First-principles data

We ran GGA-PBEsol on Sn<sub>2</sub>HfO<sub>4</sub> (space group P4<sub>2</sub>/mbc) and found that its ε(0) is 17.4.
When CdMg<sub>5</sub>S<sub>5</sub>Se (space group P3m1) is calculated with GGA-PBEsol, the ε(0) is 7.3.
When ZrGe<sub>2</sub>Si<sub>3</sub>N<sub>8</sub> (space group Cc) is calculated with GGA-PBEsol, the ε(0) is 10.1.
We ran r2SCAN+D4 on C<sub>8</sub>O<sub>4</sub>S<sub>2</sub> (space group Pnnm) and found that its ε(0) is 4.9.
When TiSSe (space group I2<sub>1</sub>2<sub>1</sub>2<sub>1</sub>) (-1% [010] uniaxial strain) is calculated with GGA-PBEsol, the ε(0) is 12.6.
When Sc2GaAlN4 (space group I-4) (+3% uniaxial strain along [110], other dimensions held) is calculated with GGA-PBEsol, the ε(0) is 12.2.
We ran GGA-PBEsol on Li<sub>2</sub>CsICl<sub>2</sub> (space group I-42m) and found that its ε(0) is 7.0.
When UBi<sub>2</sub>O<sub>6</sub> (space group P-3m1) (under biaxial strain of +1.5% in the (0001) plane, other dimensions fixed) is calculated with GGA-PBEsol, the ε(0) is 50.3.
We ran GGA-PBEsol on KO<sub>3</sub>Br (space group P2<sub>1</sub>/m) and found that its ε(0) is 5.8. As measured, KO3Br (R3m) has a static permittivity of 7.3 (295 K, dielectric measurement at 2 MHz).
When NaAgO<sub>2</sub> (space group Pmmm) is calculated with GGA-PBEsol (remark: doubtful), the ε(0) is 13.7.
When KMgIrCl<sub>6</sub> (space group P312) is calculated with GGA-PBEsol, the ε(0) is 5.4.
When Mg<sub>2</sub>SnS<sub>4</sub> (space group I-42m) is calculated with SG4, the ε(0) is 7.4.
When LiAg2SbSe4 (space group P-42m) is calculated with GGA-PBEsol (remark: doubtful), the ε(0) is 5.9.
When Li<sub>2</sub>HfF<sub>6</sub> (space group P-31m) (3 GPa) is calculated with r²SCAN, the ε(0) is 8.1.
We ran GGA-PBEsol on ReO3-type ScF<sub>3</sub> and found that its ε(0) is 8.1.
When GeSiO<sub>4</sub> (space group P-42<sub>1</sub>m) (under biaxial strain of -1.6% in the (100) plane) is calculated with GGA-PBEsol, the ε(0) is 12.2.
We ran GGA-PBEsol on MgGa<sub>2</sub>Se<sub>4</sub> (space group P-42m) (remark: doubtful) and found that its ε(0) is 10.1.
We ran r2SCAN+D4 on C<sub>18</sub>H<sub>10</sub>Se<sub>2</sub> (space group P2<sub>1</sub>/c) and found that its ε(0) is 4.0.
When TlTaO<sub>4</sub> (space group P2/c) is calculated with GGA-PBEsol, the ε(0) is 22.4.
When SbGaO<sub>3</sub> (space group Cm) is calculated with GGA-PBEsol, the ε(0) is 17.4.
We ran GGA-PBEsol on Fr2PdH4 (space group I4/mmm) and found that its ε(0) is 6.6.
When Mg<sub>2</sub>CdZnO<sub>4</sub> (space group Pm) (+1.6% [100] uniaxial strain) is calculated with GGA-PBEsol, the ε(0) is 8.0.
We ran GGA-PBEsol on BaCaMo<sub>2</sub>O<sub>8</sub> (space group I-4) and found that its ε(0) is 12.4.
We ran GGA-PBEsol on Ge<sub>2</sub>N<sub>2</sub>O (space group Cmc2<sub>1</sub>) and found that its ε(0) is 7.6.
We ran GGA-PBEsol on tetragonal double perovskite Cs<sub>2</sub>AgAuCl<sub>6</sub> (+2.4% [001] uniaxial strain) (remark: doubtful) and found that its ε(0) is 13.6.
We ran GGA-PBEsol on InAlO<sub>3</sub> (space group R3c) (under biaxial strain of -0.5% in the (0001) plane) and found that its ε(0) is 13.3.
When weberite-type La<sub>3</sub>NbO<sub>7</sub> (space group Pnma) (under biaxial strain of +1.2% in the (100) plane) is calculated with r²SCAN, the ε(0) is 32.0.
We ran GGA-PBEsol on UCdO4 (space group Cmmm) and found that its ε(0) is 14.8.
When K<sub>2</sub>TaNbO<sub>6</sub> (space group Cm) (+2% [001] uniaxial strain) is calculated with r²SCAN, the ε(0) is 70.6. In the lab, KTa0.50Nb0.50O3 (alloy) shows a static permittivity of 290 (at 12.5 GHz, 350 nm film on R-plane sapphire, resonant cavity).
We ran GGA-PBEsol on Cs<sub>3</sub>NbO<sub>4</sub> (space group I-42m) and found that its ε(0) is 7.3.
When InF<sub>3</sub> (space group R-3c) (under biaxial strain of +1.5% in the (0001) plane, other dimensions fixed) is calculated with GGA-PBEsol, the ε(0) is 6.1.
We ran GGA-PBEsol on BaGeBr<sub>6</sub> (space group Fm-3m) (remark: doubtful) and found that its ε(0) is 11.9.